Simulation summary

hexagonal lanthanum bromide was studied in r²SCAN+D4, where its volume equals 31 Å³ per atom. In the lab, it shows a volume of 30.98 Å³/atom (diffraction).
Within DFT-r2SCAN, PbVO₃Cl in Pnma is found to have a volume of 16 Å³ per atom.
Within vdW-DF2, PbBi₂S₄ in Pnma (remark: it relaxed far from the starting structure) is found to have a volume of 29 Å³ per atom. When it is measured, the volume is 24.86 Å³/atom (diffraction).
Na2CdSnS4 in C2 was studied in BLYP, where its volume equals 29 Å³ per atom.
Within LAK, dicalcium germanide in Pnma is found to have a volume of 28 Å³ per atom. Experiment gives Ca2Ge (P63mc) a volume of 31.39 Å³/atom (diffraction).
LuNiSi₃ in Cmmm was studied in PBE+D3, where its volume equals 15 Å³ per atom.
Within DFT-r2SCAN, jeppeite (potassium hexatitanate) in C2/m is found to have a volume of 13 Å³ per atom. As measured, K2Ti6O13 (C2/m) has a volume of 12.73 Å³/atom (diffraction).
Within vdW-DF-cx, Li2ZnSnSe4 in Pc is found to have a volume of 25 Å³ per atom. As measured, it has a volume of 24.45 Å³/atom (296 K, diffraction).
Within r²SCAN0, β-silver iodide in P6₃mc is found to have a volume of 36 Å³ per atom. As measured, it has a volume of 34.03 Å³/atom (diffraction).
Cu2NiSn in Fm-3m was studied in DFT-r2SCAN, where its volume equals 13 Å³ per atom. When it is measured, the volume is 13.26 Å³/atom (diffraction).
Within AM05, hexagonal lanthanum oxysulfide is found to have a volume of 19 Å³ per atom. Measurements on La2O2S (P-3m1) find a volume of 19.70 Å³/atom (diffraction).
cobalt phosphorus trisulfide in C2/m was studied in rVV10, where its volume equals 18 Å³ per atom.
Within HSEsol, L12 Pd₃Sn in Pm3̄m is found to have a volume of 15 Å³ per atom. When Pd3Sn (Pm-3m) is measured, the volume is 15.61 Å³/atom (diffraction).
Within DFT-r2SCAN, CrCl3 in C2/m is found to have a volume of 24 Å³ per atom. As measured, CrCl3 (P3212) has a volume of 22.60 Å³/atom (diffraction).
elpasolite cesium sodium bismuth chloride was studied in HSEsol, where its volume equals 32 Å³ per atom. Measurements on Cs2NaBiCl6 (Fm-3m) find a volume of 31.87 Å³/atom (298 K, diffraction).
CsCl-type zirconium cobalt was studied in HSEsol, where its volume equals 16 Å³ per atom. As measured, it has a volume of 16.29 Å³/atom (diffraction).
KInSe₂ in C2/c was studied in r²SCAN+D4, where its volume equals 32 Å³ per atom. In the lab, it shows a volume of 31.17 Å³/atom (diffraction).
delta-niobium nitride was studied in HSE06+D3, where its volume equals 10 Å³ per atom. Experiment gives it a volume of 10.50 Å³/atom (diffraction).
Within PET-MAD (a learned potential that was trained on r²SCAN), at its own relaxed structure and not DFT's, zinc-blende GaAs in F-43m is found to have a volume of 23 Å³ per atom. In experiments on it, the volume is 22.59 Å³/atom (diffraction).
Within SCAN, Tl2Ba2CaCu2O8 in I4/mmm is found to have a volume of 15 Å³ per atom. Experiment gives Tl2Ba2CaCu2O8 (I4/mmm) a volume of 14.52 Å³/atom (diffraction).
Cu₃CdTi₄O₁₂ in Im3̄ was studied in PBE+D3, where its volume equals 10 Å³ per atom. Experimentally, Cu3CdTi4O12 (Im-3) has a volume of 10.09 Å³/atom (diffraction).
Within r²SCAN+U, at 300 K with vibrations, magnesium ferrite in Imma is found to have a volume of 11 Å³ per atom. Experiment gives MgFe2O4 (P4122) a volume of 9.98 Å³/atom (diffraction).
B2 TmAu was studied in LAK, where its volume equals 23 Å³ per atom. In the lab, TmAu (Pm-3m) shows a volume of 21.73 Å³/atom (diffraction).
Heusler Ni₂MnIn was studied in DFT-PBEsol, where its volume equals 13 Å³ per atom. Experimentally, Ni2MnIn (Fm-3m) has a volume of 13.96 Å³/atom (diffraction).